Simulation summary

When Cu1 Li3 O2 (R-3m) is calculated with r2SCAN, harmonic, the softest optical mode frequency at the Γ point (r2SCAN, negative for an unstable mode) is 215 cm^-1, the largest vibrational wavenumber at the Brillouin-zone centre (r2SCAN, LO shift omitted) is 644 cm^-1, the min. cell-doubling phonon freq. (r2SCAN, imaginary as negative) is -114 cm^-1, the largest-magnitude imaginary frequency in the r2SCAN phonon spectrum (shown as negative, 0 if none) is -114 cm^-1 and the maximum phonon frequency (r2SCAN) is 709 cm^-1. When Hf2 Pd1 Ru1 Sn2 (P-4m2) (element: Sn) is calculated with r2SCAN, harmonic, the softest optical mode frequency at the Γ point (r2SCAN, negative for an unstable mode) is 78 cm^-1, the largest vibrational wavenumber at the Brillouin-zone centre (r2SCAN, LO shift omitted) is 181 cm^-1, the min. cell-doubling phonon freq. (r2SCAN, imaginary as negative) is 44 cm^-1, the largest-magnitude imaginary frequency in the r2SCAN phonon spectrum (shown as negative, 0 if none) is 0 cm^-1, the maximum phonon frequency (r2SCAN) is 199 cm^-1 and the ⟨ωph⟩ (r2SCAN) is 127 cm^-1. We ran r2SCAN, harmonic on Sc2Cr3O12 (P213) and found that its softest optical mode frequency at the Γ point (r2SCAN, negative for an unstable mode) is 50 cm^-1, its largest vibrational wavenumber at the Brillouin-zone centre (r2SCAN, LO shift omitted) is 1053 cm^-1, its min. cell-doubling phonon freq. (r2SCAN, imaginary as negative) is 41 cm^-1, its largest-magnitude imaginary frequency in the r2SCAN phonon spectrum (shown as negative, 0 if none) is 0 cm^-1, its maximum phonon frequency (r2SCAN) is 1055 cm^-1 and its ⟨ωph⟩ (r2SCAN) is 413 cm^-1. When H3 V2 Zr1 (R-3m) (element: H) is calculated with r2SCAN, harmonic, the softest optical mode frequency at the Γ point (r2SCAN, negative for an unstable mode) is 150 cm^-1, the largest vibrational wavenumber at the Brillouin-zone centre (r2SCAN, LO shift omitted) is 1588 cm^-1, the min. cell-doubling phonon freq. (r2SCAN, imaginary as negative) is 109 cm^-1, the largest-magnitude imaginary frequency in the r2SCAN phonon spectrum (shown as negative, 0 if none) is 0 cm^-1, the maximum phonon frequency (r2SCAN) is 1589 cm^-1 and the ⟨ωph⟩ (r2SCAN) is 774 cm^-1. When MS2-LiB is calculated with r2SCAN+rVV10, harmonic, the softest optical mode frequency at the Γ point (r2SCAN, negative for an unstable mode) is 40 cm^-1, the largest vibrational wavenumber at the Brillouin-zone centre (r2SCAN, LO shift omitted) is 699 cm^-1, the min. cell-doubling phonon freq. (r2SCAN, imaginary as negative) is 35 cm^-1 and the maximum phonon frequency (r2SCAN) is 832 cm^-1. We ran r2SCAN+rVV10, harmonic on LiSrBr3 (Cmcm) (element: Li) and found that its softest optical mode frequency at the Γ point (r2SCAN, negative for an unstable mode) is 62 cm^-1, its largest vibrational wavenumber at the Brillouin-zone centre (r2SCAN, LO shift omitted) is 334 cm^-1, its min. cell-doubling phonon freq. (r2SCAN, imaginary as negative) is 34 cm^-1, its largest-magnitude imaginary frequency in the r2SCAN phonon spectrum (shown as negative, 0 if none) is 0 cm^-1, its maximum phonon frequency (r2SCAN) is 345 cm^-1 and its ⟨ωph⟩ (r2SCAN) is 121 cm^-1. When Li2 N2 Zr1 (P-3m1) is calculated with r2SCAN, harmonic, the softest optical mode frequency at the Γ point (r2SCAN, negative for an unstable mode) is 200 cm^-1, the largest vibrational wavenumber at the Brillouin-zone centre (r2SCAN, LO shift omitted) is 639 cm^-1, the min. cell-doubling phonon freq. (r2SCAN, imaginary as negative) is 89 cm^-1, the largest-magnitude imaginary frequency in the r2SCAN phonon spectrum (shown as negative, 0 if none) is 0 cm^-1, the maximum phonon frequency (r2SCAN) is 703 cm^-1 and the ⟨ωph⟩ (r2SCAN) is 416 cm^-1. We ran r2SCAN, harmonic on Nb1 Sb1 Si1 (P4/nmm) (element: Sb) and found that its softest optical mode frequency at the Γ point (r2SCAN, negative for an unstable mode) is 109 cm^-1, its largest vibrational wavenumber at the Brillouin-zone centre (r2SCAN, LO shift omitted) is 378 cm^-1, its min. cell-doubling phonon freq. (r2SCAN, imaginary as negative) is 71 cm^-1, its largest-magnitude imaginary frequency in the r2SCAN phonon spectrum (shown as negative, 0 if none) is 0 cm^-1, its maximum phonon frequency (r2SCAN) is 403 cm^-1 and its ⟨ωph⟩ (r2SCAN) is 221 cm^-1. We ran harmonic phonons (r2SCAN, with PBEsol's Born charges) on F3 Gd1 (P6_3/mmc) and found that its softest optical mode frequency at the Γ point (r2SCAN, negative for an unstable mode) is 61 cm^-1, its largest vibrational wavenumber at the Brillouin-zone centre (r2SCAN, LO shift omitted) is 483 cm^-1, its min. cell-doubling phonon freq. (r2SCAN, imaginary as negative) is -68 cm^-1, its largest-magnitude imaginary frequency in the r2SCAN phonon spectrum (shown as negative, 0 if none) is -133 cm^-1 and its maximum phonon frequency (r2SCAN) is 497 cm^-1. When Cd1 Cs1 Cu1 S2 (I-4m2) (element: Cu) is calculated with r2SCAN+rVV10, harmonic, the softest optical mode frequency at the Γ point (r2SCAN, negative for an unstable mode) is 30 cm^-1, the largest vibrational wavenumber at the Brillouin-zone centre (r2SCAN, LO shift omitted) is 272 cm^-1, the min. cell-doubling phonon freq. (r2SCAN, imaginary as negative) is -35 cm^-1, the largest-magnitude imaginary frequency in the r2SCAN phonon spectrum (shown as negative, 0 if none) is -35 cm^-1 and the maximum phonon frequency (r2SCAN) is 306 cm^-1. When alpha-CaF2 is calculated with r2SCAN, harmonic, the softest optical mode frequency at the Γ point (r2SCAN, negative for an unstable mode) is 262 cm^-1, the largest vibrational wavenumber at the Brillouin-zone centre (r2SCAN, LO shift omitted) is 328 cm^-1, the min. cell-doubling phonon freq. (r2SCAN, imaginary as negative) is 143 cm^-1, the largest-magnitude imaginary frequency in the r2SCAN phonon spectrum (shown as negative, 0 if none) is 0 cm^-1, the maximum phonon frequency (r2SCAN) is 476 cm^-1 and the ⟨ωph⟩ (r2SCAN) is 259 cm^-1. Measurements on CaF2 (Fm-3m) find a highest zone-centre phonon of 323 cm⁻¹ (fluorite, single crystal, 300 K, Raman spectroscopy). We ran r2SCAN, harmonic on Ca1 Cl2 (I4/m) and found that its softest optical mode frequency at the Γ point (r2SCAN, negative for an unstable mode) is 36 cm^-1, its largest vibrational wavenumber at the Brillouin-zone centre (r2SCAN, LO shift omitted) is 292 cm^-1, its min. cell-doubling phonon freq. (r2SCAN, imaginary as negative) is 16 cm^-1, its largest-magnitude imaginary frequency in the r2SCAN phonon spectrum (shown as negative, 0 if none) is 0 cm^-1, its maximum phonon frequency (r2SCAN) is 310 cm^-1 and its ⟨ωph⟩ (r2SCAN) is 160 cm^-1. When Rb2PdP2 (Cmcm) (element: Rb) is calculated with r2SCAN+rVV10, harmonic, the softest optical mode frequency at the Γ point (r2SCAN, negative for an unstable mode) is 56 cm^-1, the largest vibrational wavenumber at the Brillouin-zone centre (r2SCAN, LO shift omitted) is 503 cm^-1, the min. cell-doubling phonon freq. (r2SCAN, imaginary as negative) is 34 cm^-1, the largest-magnitude imaginary frequency in the r2SCAN phonon spectrum (shown as negative, 0 if none) is 0 cm^-1, the maximum phonon frequency (r2SCAN) is 504 cm^-1 and the ⟨ωph⟩ (r2SCAN) is 151 cm^-1. We ran r2SCAN, harmonic on B2 LiPd and found that its softest optical mode frequency at the Γ point (r2SCAN, negative for an unstable mode) is 376 cm^-1, its largest vibrational wavenumber at the Brillouin-zone centre (r2SCAN, LO shift omitted) is 376 cm^-1, its min. cell-doubling phonon freq. (r2SCAN, imaginary as negative) is 84 cm^-1, its largest-magnitude imaginary frequency in the r2SCAN phonon spectrum (shown as negative, 0 if none) is 0 cm^-1, its maximum phonon frequency (r2SCAN) is 446 cm^-1 and its ⟨ωph⟩ (r2SCAN) is 243 cm^-1. We ran r2SCAN, harmonic on half-Heusler TiCoSb (F-43m) (element: Sb) and found that its softest optical mode frequency at the Γ point (r2SCAN, negative for an unstable mode) is 237 cm^-1, its largest vibrational wavenumber at the Brillouin-zone centre (r2SCAN, LO shift omitted) is 261 cm^-1, its min. cell-doubling phonon freq. (r2SCAN, imaginary as negative) is 111 cm^-1, its largest-magnitude imaginary frequency in the r2SCAN phonon spectrum (shown as negative, 0 if none) is 0 cm^-1, its maximum phonon frequency (r2SCAN) is 329 cm^-1 and its ⟨ωph⟩ (r2SCAN) is 211 cm^-1. As measured, it has a highest zone-centre phonon of 264 cm⁻¹ (half-Heusler, 300 K, Raman spectroscopy). We ran r2SCAN, harmonic on Hg1 Sn7 (P6/mmm) and found that its softest optical mode frequency at the Γ point (r2SCAN, negative for an unstable mode) is 20 cm^-1, its largest vibrational wavenumber at the Brillouin-zone centre (r2SCAN, LO shift omitted) is 141 cm^-1, its min. cell-doubling phonon freq. (r2SCAN, imaginary as negative) is 13 cm^-1, its largest-magnitude imaginary frequency in the r2SCAN phonon spectrum (shown as negative, 0 if none) is 0 cm^-1, its maximum phonon frequency (r2SCAN) is 141 cm^-1 and its ⟨ωph⟩ (r2SCAN) is 74 cm^-1. When Cl2 I2 La3 O12 Y1 (P2_12_12) (element: I) is calculated with r2SCAN, harmonic, the softest optical mode frequency at the Γ point (r2SCAN, negative for an unstable mode) is 42 cm^-1, the largest vibrational wavenumber at the Brillouin-zone centre (r2SCAN, LO shift omitted) is 755 cm^-1, the min. cell-doubling phonon freq. (r2SCAN, imaginary as negative) is 25 cm^-1, the largest-magnitude imaginary frequency in the r2SCAN phonon spectrum (shown as negative, 0 if none) is 0 cm^-1, the maximum phonon frequency (r2SCAN) is 783 cm^-1 and the ⟨ωph⟩ (r2SCAN) is 331 cm^-1. We ran r2SCAN, harmonic on zinc-blende CdTe (F-43m) (element: Te) and found that its softest optical mode frequency at the Γ point (r2SCAN, negative for an unstable mode) is 136 cm^-1, its largest vibrational wavenumber at the Brillouin-zone centre (r2SCAN, LO shift omitted) is 136 cm^-1, its min. cell-doubling phonon freq. (r2SCAN, imaginary as negative) is 29 cm^-1, its largest-magnitude imaginary frequency in the r2SCAN phonon spectrum (shown as negative, 0 if none) is 0 cm^-1, its maximum phonon frequency (r2SCAN) is 162 cm^-1 and its ⟨ωph⟩ (r2SCAN) is 99 cm^-1. When CdTe (F-43m) is measured, the highest zone-centre phonon is 141 cm⁻¹ (Raman scattering). When LuRh2Ge2 (I4/mmm) (element: Lu) is calculated with r2SCAN, harmonic, the softest optical mode frequency at the Γ point (r2SCAN, negative for an unstable mode) is 85 cm^-1, the largest vibrational wavenumber at the Brillouin-zone centre (r2SCAN, LO shift omitted) is 293 cm^-1, the min. cell-doubling phonon freq. (r2SCAN, imaginary as negative) is 60 cm^-1, the largest-magnitude imaginary frequency in the r2SCAN phonon spectrum (shown as negative, 0 if none) is 0 cm^-1, the maximum phonon frequency (r2SCAN) is 298 cm^-1 and the ⟨ωph⟩ (r2SCAN) is 163 cm^-1. When Cd1 Cs1 Cu1 Te2 (I-4m2) (element: Cu) is calculated with r2SCAN+rVV10, harmonic, the softest optical mode frequency at the Γ point (r2SCAN, negative for an unstable mode) is 26 cm^-1, the largest vibrational wavenumber at the Brillouin-zone centre (r2SCAN, LO shift omitted) is 157 cm^-1, the min. cell-doubling phonon freq. (r2SCAN, imaginary as negative) is 9 cm^-1, the largest-magnitude imaginary frequency in the r2SCAN phonon spectrum (shown as negative, 0 if none) is 0 cm^-1, the maximum phonon frequency (r2SCAN) is 166 cm^-1 and the ⟨ωph⟩ (r2SCAN) is 78 cm^-1. When Li1 O2 Tl1 (I4_1/amd) is calculated with r2SCAN, harmonic, the softest optical mode frequency at the Γ point (r2SCAN, negative for an unstable mode) is 45 cm^-1, the largest vibrational wavenumber at the Brillouin-zone centre (r2SCAN, LO shift omitted) is 455 cm^-1, the min. cell-doubling phonon freq. (r2SCAN, imaginary as negative) is 16 cm^-1, the largest-magnitude imaginary frequency in the r2SCAN phonon spectrum (shown as negative, 0 if none) is 0 cm^-1, the maximum phonon frequency (r2SCAN) is 553 cm^-1 and the ⟨ωph⟩ (r2SCAN) is 237 cm^-1. When LiZnPO4 (Pnma) is calculated with r2SCAN, harmonic, the softest optical mode frequency at the Γ point (r2SCAN, negative for an unstable mode) is 61 cm^-1, the largest vibrational wavenumber at the Brillouin-zone centre (r2SCAN, LO shift omitted) is 1132 cm^-1, the min. cell-doubling phonon freq. (r2SCAN, imaginary as negative) is 44 cm^-1, the largest-magnitude imaginary frequency in the r2SCAN phonon spectrum (shown as negative, 0 if none) is 0 cm^-1, the maximum phonon frequency (r2SCAN) is 1169 cm^-1 and the ⟨ωph⟩ (r2SCAN) is 454 cm^-1. When O6 P2 Zr1 (R-3) is calculated with r2SCAN, harmonic, the softest optical mode frequency at the Γ point (r2SCAN, negative for an unstable mode) is 74 cm^-1, the largest vibrational wavenumber at the Brillouin-zone centre (r2SCAN, LO shift omitted) is 1144 cm^-1, the min. cell-doubling phonon freq. (r2SCAN, imaginary as negative) is 67 cm^-1, the largest-magnitude imaginary frequency in the r2SCAN phonon spectrum (shown as negative, 0 if none) is 0 cm^-1, the maximum phonon frequency (r2SCAN) is 1250 cm^-1 and the ⟨ωph⟩ (r2SCAN) is 483 cm^-1. When Al2 Ba1 Ce1 O6 (P4/mmm) is calculated with r2SCAN, harmonic, the softest optical mode frequency at the Γ point (r2SCAN, negative for an unstable mode) is 36 cm^-1, the largest vibrational wavenumber at the Brillouin-zone centre (r2SCAN, LO shift omitted) is 720 cm^-1, the min. cell-doubling phonon freq. (r2SCAN, imaginary as negative) is -83 cm^-1, the largest-magnitude imaginary frequency in the r2SCAN phonon spectrum (shown as negative, 0 if none) is -83 cm^-1 and the maximum phonon frequency (r2SCAN) is 801 cm^-1. When H1 Li1 Pd1 (P4/mmm) (element: H) is calculated with r2SCAN, harmonic, the softest optical mode frequency at the Γ point (r2SCAN, negative for an unstable mode) is 220 cm^-1, the largest vibrational wavenumber at the Brillouin-zone centre (r2SCAN, LO shift omitted) is 994 cm^-1, the min. cell-doubling phonon freq. (r2SCAN, imaginary as negative) is 58 cm^-1, the largest-magnitude imaginary frequency in the r2SCAN phonon spectrum (shown as negative, 0 if none) is 0 cm^-1, the maximum phonon frequency (r2SCAN) is 994 cm^-1 and the ⟨ωph⟩ (r2SCAN) is 379 cm^-1. When In1 O4 V1 (I4_1/amd) is calculated with r2SCAN, harmonic, the softest optical mode frequency at the Γ point (r2SCAN, negative for an unstable mode) is 47 cm^-1, the largest vibrational wavenumber at the Brillouin-zone centre (r2SCAN, LO shift omitted) is 927 cm^-1, the min. cell-doubling phonon freq. (r2SCAN, imaginary as negative) is 27 cm^-1, the largest-magnitude imaginary frequency in the r2SCAN phonon spectrum (shown as negative, 0 if none) is -22 cm^-1 and the maximum phonon frequency (r2SCAN) is 969 cm^-1. Measurements on In1 O4 V1 (Cmcm) find a highest zone-centre phonon of 918 cm⁻¹ (Raman). When LiBF4 (I41/amd) is calculated with r2SCAN, harmonic, the softest optical mode frequency at the Γ point (r2SCAN, negative for an unstable mode) is 62 cm^-1, the largest vibrational wavenumber at the Brillouin-zone centre (r2SCAN, LO shift omitted) is 1093 cm^-1, the min. cell-doubling phonon freq. (r2SCAN, imaginary as negative) is 53 cm^-1, the largest-magnitude imaginary frequency in the r2SCAN phonon spectrum (shown as negative, 0 if none) is 0 cm^-1, the maximum phonon frequency (r2SCAN) is 1215 cm^-1 and the ⟨ωph⟩ (r2SCAN) is 424 cm^-1. When Ge7 Ir2 La1 (Cmmm) is calculated with r2SCAN, harmonic, the softest optical mode frequency at the Γ point (r2SCAN, negative for an unstable mode) is 25 cm^-1, the largest vibrational wavenumber at the Brillouin-zone centre (r2SCAN, LO shift omitted) is 286 cm^-1, the min. cell-doubling phonon freq. (r2SCAN, imaginary as negative) is -57 cm^-1, the largest-magnitude imaginary frequency in the r2SCAN phonon spectrum (shown as negative, 0 if none) is -57 cm^-1 and the maximum phonon frequency (r2SCAN) is 286 cm^-1. We ran r2SCAN, harmonic on Al1 O6 Sb1 Sr2 (I4/m) (element: Sb) and found that its softest optical mode frequency at the Γ point (r2SCAN, negative for an unstable mode) is 17 cm^-1, its largest vibrational wavenumber at the Brillouin-zone centre (r2SCAN, LO shift omitted) is 817 cm^-1, its min. cell-doubling phonon freq. (r2SCAN, imaginary as negative) is 74 cm^-1, its largest-magnitude imaginary frequency in the r2SCAN phonon spectrum (shown as negative, 0 if none) is 0 cm^-1, its maximum phonon frequency (r2SCAN) is 817 cm^-1 and its ⟨ωph⟩ (r2SCAN) is 348 cm^-1. When Ge1 Os1 Se1 (P2_1/c) (element: Ge) is calculated with r2SCAN+rVV10, harmonic, the softest optical mode frequency at the Γ point (r2SCAN, negative for an unstable mode) is 80 cm^-1, the largest vibrational wavenumber at the Brillouin-zone centre (r2SCAN, LO shift omitted) is 313 cm^-1, the min. cell-doubling phonon freq. (r2SCAN, imaginary as negative) is 74 cm^-1, the largest-magnitude imaginary frequency in the r2SCAN phonon spectrum (shown as negative, 0 if none) is 0 cm^-1, the maximum phonon frequency (r2SCAN) is 313 cm^-1 and the ⟨ωph⟩ (r2SCAN) is 190 cm^-1. When Pb1 Sr2 (P6_3/mmc) is calculated with r2SCAN, harmonic, the softest optical mode frequency at the Γ point (r2SCAN, negative for an unstable mode) is 40 cm^-1, the largest vibrational wavenumber at the Brillouin-zone centre (r2SCAN, LO shift omitted) is 139 cm^-1, the min. cell-doubling phonon freq. (r2SCAN, imaginary as negative) is -38 cm^-1, the largest-magnitude imaginary frequency in the r2SCAN phonon spectrum (shown as negative, 0 if none) is -38 cm^-1 and the maximum phonon frequency (r2SCAN) is 154 cm^-1. When Be3 Cu2 Zr1 (P6/mmm) is calculated with r2SCAN, harmonic, the softest optical mode frequency at the Γ point (r2SCAN, negative for an unstable mode) is 176 cm^-1, the largest vibrational wavenumber at the Brillouin-zone centre (r2SCAN, LO shift omitted) is 584 cm^-1, the min. cell-doubling phonon freq. (r2SCAN, imaginary as negative) is 85 cm^-1, the largest-magnitude imaginary frequency in the r2SCAN phonon spectrum (shown as negative, 0 if none) is 0 cm^-1, the maximum phonon frequency (r2SCAN) is 622 cm^-1 and the ⟨ωph⟩ (r2SCAN) is 311 cm^-1.